DFT results

crystal  space group  functional  mean atomic volume [Å3/atom]  experiment
LuReN2  I-42d  DFT-r2SCAN  13  -
Mo3GeB4  P-6m2  DFT-r2SCAN  10  -
BiSb  Imm2  r²SCAN+rVV10  33  -
Cr2B3  Cmcm  DFT-r2SCAN  8  volume = 8.10 Å³/atom (diffraction)